When L10 FeNi [P4/mmm] is calculated with PBEsol (remark: not the ground state), the density of states within about 0.4 eV of the Fermi level is 1.262 states/eV per atom and the largest spin moment on one atom is 2.346 μB. Measurements on Fe0.5Ni0.5 (alloy, Fm-3m) find an ordered moment of 2.6 μB (for Fe, neutron diffraction and magnetometry).
When monoclinic arsenic tritelluride ((100) in-plane biaxial strain of -2.4%, no out-of-plane cell relaxation) is calculated with HSE06+D3, the calculated smallest direct gap is 0.774 eV, the energy relative to the unstrained cell is 9.920 meV/atom and the mean in-plane stress, positive in tension is -2.464 GPa. In the lab, unstrained As2Te3 (alpha, monoclinic, C2/m) shows a band gap of 0.46 eV.
When Ga<sub>2</sub>O<sub>2</sub>ClBr [Pmm2] is calculated with HSE06+D3, the calculated band gap is 4.0 eV.
When Pt<sub>5</sub>IrMo<sub>2</sub> [Amm2] (ε<sub>biax</sub> = +1% in the (001) plane) is calculated with LDA, the density of states within about 0.2 eV of the Fermi level is 0.796 states/eV per atom.